Calculated properties

- CuCdSn2O6 [R3]: MACE-MPA-0 (machine-learned potential) formation energy -1.4 eV atom⁻¹
- O3 P4 S3 [C2, #5]: HSE06@PBE calculated smallest valence-to-conduction band gap at the same k-point 3.284 eV
- ordered Zr$_{0.5}$Ti$_{0.5}$Si [Pmn2$_1$, #31], -1.6% (001) biaxial strain: DFT-PBEsol near-Fermi-level density of states (DOS, window half-width ≈ 0.2 eV) 0.309 states/eV per atom
- rock-salt SnS [Fm-3m, #225]: DFT-PBEsol density 5.308 g/cc, average nearest-neighbor distance ⟨d$_{NN}$⟩ 2.868 angstrom, cell parameter a 5.735 angstrom, average distance from the S site to its 6 nearest neighbors 2.868 angstrom; vs experiment: a = 5.8 Å (NaCl type, 298 K); SnS (Pnma): density = 5.08 g/cm³ (288 to 298 K)
- F3 Mo2 P3 [Cmmm, #65], at a pressure of 6 GPa: DFT-PBE near-Fermi-level density of states (DOS, window half-width ≈ 0.2 eV) 0.377 states/eV per atom
- AsAl2BN4 [Cm], at 6 GPa: DFT (r2SCAN) calculated smallest valence-to-conduction band gap at the same k-point 2.208 eV
- Re1 S8 Ti2 W1 [P3m1, #156]: PBE+D3(BJ) formation energy -1.0 eV atom⁻¹
- hcp Pb [P63/mmc]: SevenNet-l3i5 (machine-learned potential) cell volume per atom 32 Å^3/atom; vs experiment: volume = 29.31 Å³/atom (diffraction)
- Hf1 O9 Sr3 Zr2 [P4/mmm, #123]: DFT-PBEsol cell volume per atom 14 Å^3/atom
- HfMn3Fe3Ge6 [P2]: DFT-PBEsol near-Fermi-level density of states (DOS, window half-width ≈ 0.4 eV) 0.688 states/eV per atom, spin polarization around the Fermi energy -25.83 %, maximum local spin moment 1.826 μB
- ordered Zn$_{0.5}$Cd$_{0.5}$PbO$_2$ [P4mm, #99]: rev-vdW-DF2 formation energy -1.1 eV atom⁻¹
- ordered W$_{0.5}$Mo$_{0.5}$SSe [P-6m2, #187], +3% (0001) biaxial strain, out-of-plane dimension fixed: PBE+D3(BJ) (remark: without LO-TO splitting) highest-frequency Γ mode without LO–TO splitting 438 cm-1